{"compound": "2H-BaNiO3", "space_group": "P63/mmc", "method": "DFT-r2SCAN", "density [g/cm³]": 6.13, "energy above competing phases [meV/atom]": -106, "cohesive energy [eV/atom]": 5.00}
{"compound": "orthorhombic Pt3Si(021) surface", "method": "DFT-r2SCAN", "surface energy [J/m²]": 1.64}
{"compound": "monoclinic NaSbS2", "space_group": "C2/c, monoclinic", "method": "r2SCAN+rVV10", "bulk modulus [GPa]": 30}
{"compound": "KNa2FeO3", "space_group": "Pnma, orthorhombic", "method": "r2SCAN+U", "largest atomic moment [μB]": 3.65, "magnetisation [T]": 0.00, "lead of parallel spins over the best other order [meV per magnetic atom]": -164}
{"compound": "TiSn2O4", "space_group": "P42/mbc", "method": "r2SCAN+rVV10", "formation energy [eV per atom]": -2.26}
{"compound": "MgHfN2", "space_group": "I4_1/amd, tetragonal", "method": "DFT-r2SCAN", "bulk modulus [GPa]": 206}
{"compound": "chalcopyrite AgGaSe2", "space_group": "I-42d, tetragonal", "method": "DFT-r2SCAN", "density [g/cm³]": 5.60, "energy above competing phases [meV/atom]": -40, "cohesive energy [eV/atom]": 3.23, "observed": "density = 5.7 g/cm³ (chalcopyrite, 298 K), cohesive energy = 3.651 eV per atom (mass spectrometry)"}
{"compound": "BaIn2C2", "space_group": "P-3m1, trigonal", "method": "G0W0 with the Wannier-Mott model (from r2SCAN)", "remark": "with the binding by the Wannier-Mott model", "theoretical optical gap by G0W0 and the Bethe-Salpeter equation [eV]": 0.40, "energy of the lowest direct exciton by G0W0 and the Bethe-Salpeter equation [eV]": 0.40}
{"compound": "Cu3Ni4ScO12(211) surface", "space_group": "Im-3, cubic", "method": "DFT-r2SCAN", "surface energy [J/m²]": 1.36}
{"compound": "Fe13Ge2(401) surface", "space_group": "C2/m, monoclinic", "method": "DFT-r2SCAN", "work function [eV]": 4.65}
{"compound": "spinel CdFe2O4", "space_group": "Fd-3m, cubic", "method": "r2SCAN+U", "theoretical least direct gap [eV]": 2.45, "observed": "CdFe2O4 (alloy, Fd-3m): smallest direct gap = 2.1 eV (film, 130 nm, optical absorption)"}
{"compound": "CaPo", "space_group": "Fm-3m", "method": "DFT-r2SCAN", "volume [Å³ per atom]": 35.0}
{"compound": "Gd2MoO6(241) surface", "space_group": "C2/c, monoclinic", "method": "DFT-r2SCAN", "surface energy [J/m²]": 0.97}
{"compound": "Ni6O7", "space_group": "P-1", "system": "(104) surface", "method": "DFT-r2SCAN", "surface energy [J/m²]": 0.92}
{"compound": "Ca2PbSnTe4", "space_group": "R-3m, rhombohedral", "system": "light: 520, lifetime: 1, gap: HSE06, bands: semilocal", "method": "HSE06, with r2SCAN's spin-orbit correction", "theoretical band gap in the cell [eV]": 1.09}
{"compound": "LaSnBi(131) surface", "space_group": "Cmcm, orthorhombic", "method": "r2SCAN+rVV10", "work function [eV]": 3.77}
{"compound": "NaPtAlO4", "space_group": "Imma, orthorhombic", "method": "r2SCAN+rVV10", "bulk modulus [GPa]": 154}
{"compound": "Ca4SnS5", "space_group": "I4/mmm, tetragonal", "method": "G0W0 with spin-orbit coupling", "theoretical band gap [eV]": 0.91}
{"compound": "Fe5Co4", "space_group": "I4/mmm", "system": "(301) surface", "method": "DFT-r2SCAN", "work function [eV]": 4.88}
{"compound": "Li4Sn3O8", "space_group": "R-3m, rhombohedral", "method": "DFT-HSE06", "theoretical least direct gap [eV]": 4.43}
{"compound": "BaCa2Ti2O7", "space_group": "I4/mmm, tetragonal", "method": "DFT-r2SCAN", "formation energy [eV per atom]": -3.37}
{"compound": "TaMo7", "space_group": "Immm, orthorhombic", "method": "DFT-r2SCAN", "net magnetic moment [μB per atom]": 0.00}
{"compound": "Li6Ti2O7(22-3) surface", "space_group": "C2/c, monoclinic", "method": "DFT-r2SCAN", "surface energy [J/m²]": 0.86}
{"compound": "RbSbS3", "space_group": "P2_1, monoclinic", "method": "AFQMC on cohesion (against r2SCAN+rVV10)", "correction by AFQMC to the cohesive energy [eV per atom]": -0.07}
{"compound": "chalcopyrite LiAlTe2", "method": "AFQMC on cohesion (with the RPA's size correction)", "cohesive energy by AFQMC [eV per atom]": 3.38, "share of the cohesive energy that comes from correlation [%]": 37}
{"compound": "Ba8Mn8O21", "space_group": "Pm, monoclinic", "method": "DFT-r2SCAN", "theoretical band gap [eV]": 1.41}
{"compound": "In2GeSe(001) surface", "space_group": "I-42d, tetragonal", "method": "r2SCAN+rVV10", "surface energy [J/m²]": 0.75}
{"compound": "B2 TiBe(210) surface", "method": "DFT-r2SCAN", "work function [eV]": 3.92}
{"compound": "InAlO3", "space_group": "R3c, rhombohedral", "method": "DFT-r2SCAN", "bulk modulus [GPa]": 191}
{"compound": "Sc2Mn3Cu9As7", "space_group": "P-6, hexagonal", "method": "DFT-r2SCAN", "remark": "the magnetic order is undecided", "net magnetic moment [μB per atom]": 0.00}
{"compound": "VO2(010) surface", "space_group": "C2, monoclinic", "method": "DFT-r2SCAN", "work function [eV]": 4.97, "observed": "VO2 (P21/c): work function = 4.81 eV"}
{"compound": "BaMg4Au", "space_group": "Pmma, orthorhombic", "method": "DFT-r2SCAN", "net magnetic moment [μB per atom]": 0.00}